Simulation summary

Compound  Space group  Case  observed  Theory  Remark  Result
Hf3CO2  Immm  -2% biaxial strain in the (001) plane  -  HISS+SOC  -  calculated bandgap 0.00 eV
CaCdVO₄  Cm  -  -  revPBE0  -  total magnetic moment per atom 0.14 Bohr magnetons per atom
CrS  P63/mmc  -  volume 14.81 Å³/atom (diffraction)  DFT-r2SCAN  not the ground state; doubtful  cell volume per atom 16.7 Å³/atom
Al₂Tl₂SSe₃  P3m1  (0001)-plane biaxial strain: -3%  -  PET-OMat-S (machine-learned potential)  -  total energy per atom referenced to zero strain 13.99 meV/atom; average in-plane stress (σ_xx + σ_yy)/2 (tensile > 0) -3.293 GPa
Ba₂SrCl₆  P6̄2m  -  -  AM05  -  electron effective mass 0.59 m_e
Ag2CdGeTe4  I-42m  -  -  PET-MAD-S 1.6+D3(BJ) (machine-learned potential)  without LO-TO splitting  highest-frequency Γ mode without LO–TO splitting 221 1/cm
SrGa₂H₆  R3m  -  -  GAM  -  electron effective mass 0.61 m_e
Ni3Al2Sn  P-3m1  -  -  DFT-r2SCAN  -  wavenumber of the lowest-lying optical phonon at the Brillouin zone centre (negative if imaginary) 105.1 1/cm